ordered Ba0.5Ca0.5TiO3 (P4/mmm), uniaxial [001] strain of -2% by PBEsol => a 5.567 Å, unit cell dimension c 3.825 Å, calculated density 5.170 g/cm^3, avg. NN distance r_NN 2.102 Å, distance from titanium to the closest atom in its first coordination shell 1.912 Å, longest Ti–X distance (X = first-shell neighbor) 1.969 Å
Cu2ZnSnS4 (I-42m) by PBEsol => a 5.374 Å, unit cell dimension c 10.77 Å, calculated density 4.694 g/cm^3, avg. NN distance r_NN 2.301 Å, distance from zinc to the closest atom in its first coordination shell 2.335 Å, longest Zn–X distance (X = first-shell neighbor) 2.335 Å; vs experimental value: a = 5.434, c = 10.856 Å (single crystal, single-crystal diffraction), density 4.567 g/cm³ (kesterite, powder, X-ray density, X-ray diffraction)
ordered Ba0.5Sr0.5ZrO3 (P4/mmm) by r2SCAN => a 5.910 Å, unit cell dimension c 4.177 Å, calculated density 5.729 g/cm^3, avg. NN distance r_NN 2.261 Å, distance from oxygen to the closest atom in its first coordination shell 2.088 Å, longest O–X distance (X = first-shell neighbor) 2.090 Å
pyrolusite (MnO2) by PBEsol => a 4.376 Å, unit cell dimension c 2.832 Å, calculated density 5.325 g/cm^3, avg. NN distance r_NN 1.867 Å; vs experimental value: a = 4.4, c = 2.87 Å (pyrolusite), density 5.08 g/cm³ (pyrolusite)
ZrSn3Se8 (P-3m1), +0.75% equibiaxial strain in (0001) by rVV10 => a 3.930 Å, unit cell dimension c 24.25 Å, calculated density 5.524 g/cm^3, avg. NN distance r_NN 2.774 Å, distance from selenium to the closest atom in its first coordination shell 2.748 Å, longest Se–X distance (X = first-shell neighbor) 2.784 Å
In2AlGaAs4 (P3m1) by PBEsol => a 4.147 Å, unit cell dimension c 13.67 Å, calculated density 5.105 g/cm^3, avg. NN distance r_NN 2.507 Å, distance from arsenic to the closest atom in its first coordination shell 2.460 Å, longest As–X distance (X = first-shell neighbor) 2.634 Å
VCoB2 (I-4m2), at 5 GPa by PBEsol => a 2.939 Å, unit cell dimension c 15.00 Å, calculated density 6.740 g/cm^3, avg. NN distance r_NN 1.948 Å, distance from cobalt to the closest atom in its first coordination shell 2.029 Å, longest Co–X distance (X = first-shell neighbor) 2.125 Å
Pd3AgCu2Sn2 (Pm), +1.6% equibiaxial strain in (001) by PBE => a 5.100 Å, unit-cell edge length b 4.630 Å, unit cell dimension c 5.621 Å, calculated density 9.904 g/cm^3, avg. NN distance r_NN 2.741 Å, longest Cu–X distance (X = first-shell neighbor) 3.324 Å
LaYAl2O6 (R32), +2% equibiaxial strain in (0001) by PBE => a 5.470 Å, unit cell dimension c 12.88 Å, calculated density 5.638 g/cm^3, avg. NN distance r_NN 2.027 Å, distance from lanthanum to the closest atom in its first coordination shell 2.428 Å, longest La–X distance (X = first-shell neighbor) 2.428 Å
ordered RbCl0.8I0.2 (P4/mmm), at 0.5 GPa by PBE => a 9.536 Å, unit cell dimension c 4.166 Å, calculated density 3.051 g/cm^3, avg. NN distance r_NN 3.357 Å, distance from chlorine to the closest atom in its first coordination shell 3.290 Å, longest Cl–X distance (X = first-shell neighbor) 4.166 Å
ordered Hf0.25Zr0.375Ti0.375N (P2/m), -4.5% equibiaxial strain in (001) by PBEsol => a 5.959 Å, unit-cell edge length b 2.989 Å, unit cell dimension c 9.014 Å, calculated density 9.168 g/cm^3, avg. NN distance r_NN 2.086 Å, distance from nitrogen to the closest atom in its first coordination shell 2.042 Å
WMo3S8 (P-6m2), +1% biaxial strain in the (0001) plane by PBE+D3(BJ) => a 3.181 Å, unit cell dimension c 24.09 Å, calculated density 5.728 g/cm^3, avg. NN distance r_NN 2.408 Å, distance from tungsten to the closest atom in its first coordination shell 2.413 Å, longest W–X distance (X = first-shell neighbor) 2.413 Å
VO (R-3m), -0.5% uniaxial strain along [0001] by PBE => a 3.187 Å, unit cell dimension c 6.562 Å, calculated density 5.777 g/cm^3, avg. NN distance r_NN 2.141 Å, distance from oxygen to the closest atom in its first coordination shell 2.141 Å, longest O–X distance (X = first-shell neighbor) 2.141 Å; vs experimental value: unstrained VO (Fm-3m): density 5.76 g/cm³ (288 to 298 K)
TiMoS4 (P-6m2), uniaxial [1-100] strain of +0.75% by PBE+D3(BJ) => a 3.236 Å, unit cell dimension c 11.84 Å, calculated density 4.229 g/cm^3, avg. NN distance r_NN 2.410 Å, distance from titanium to the closest atom in its first coordination shell 2.408 Å, longest Ti–X distance (X = first-shell neighbor) 2.409 Å
Fe2PtNi (C2/m) by PBE => a 8.692 Å, unit-cell edge length b 2.675 Å, unit cell dimension c 4.469 Å, calculated density 11.89 g/cm^3, avg. NN distance r_NN 2.553 Å, conventional unit cell angle β 100.9 degrees
Ca4Co3BC4 (C2/m) by PBE => a 11.26 Å, unit-cell edge length b 3.734 Å, unit cell dimension c 9.954 Å, conventional unit cell angle β 112.3 degrees
marcasite-type OsSb2, uniaxial [100] strain of -1% by r2SCAN => a 5.906 Å, unit-cell edge length b 6.739 Å, unit cell dimension c 3.254 Å, calculated density 11.12 g/cm^3, avg. NN distance r_NN 2.641 Å, distance from antimony to the closest atom in its first coordination shell 2.641 Å; vs experimental value: OsSb2 (Pnnm): a = 5.938, b = 6.696, c = 3.204 Å (298 K, diffraction, on the paper's own axes); unstrained OsSb2 (loellingite, Pnnm): density 11.45 g/cm³
Y4NiSn8 (Pmm2) by PBE => a 4.391 Å, unit-cell edge length b 4.428 Å, unit cell dimension c 16.88 Å
Mg2ZnSn2 (P2/c) by PBEsol => a 6.772 Å, unit-cell edge length b 6.165 Å, unit cell dimension c 6.235 Å, calculated density 5.000 g/cm^3, avg. NN distance r_NN 2.745 Å, conventional unit cell angle β 116.3 degrees
Fe3Ni4Hg (Pmmm) by PBE => a 3.647 Å, unit-cell edge length b 3.724 Å, unit cell dimension c 7.350 Å, calculated density 10.03 g/cm^3, avg. NN distance r_NN 2.509 Å, distance from iron to the closest atom in its first coordination shell 2.462 Å
KLaRu2O6 (I-42m), -1.5% equibiaxial strain in (001) by r2SCAN => a 5.432 Å, unit cell dimension c 8.078 Å, calculated density 6.634 g/cm^3, avg. NN distance r_NN 2.088 Å, distance from ruthenium to the closest atom in its first coordination shell 1.962 Å, longest Ru–X distance (X = first-shell neighbor) 2.020 Å
FeCoNi (P2/m) by PBE => a 4.359 Å, unit-cell edge length b 2.504 Å, unit cell dimension c 6.141 Å, calculated density 8.596 g/cm^3, avg. NN distance r_NN 2.489 Å, conventional unit cell angle β 90.06 degrees
ScNbMo2Fe2 (Imm2), uniaxial [010] strain of +1% by PBEsol => a 5.037 Å, unit-cell edge length b 5.209 Å, unit cell dimension c 6.835 Å, calculated density 8.175 g/cm^3, avg. NN distance r_NN 2.609 Å, distance from niobium to the closest atom in its first coordination shell 2.863 Å
4H diamond (C) by PBEsol => a 2.507 Å, unit cell dimension c 8.271 Å, calculated density 3.543 g/cm^3, avg. NN distance r_NN 1.537 Å, distance from carbon to the closest atom in its first coordination shell 1.537 Å, longest C–X distance (X = first-shell neighbor) 1.562 Å; vs experimental value: C (lonsdaleite (hexagonal diamond), P63/mmc): density 3.51 g/cm³ (calculated density)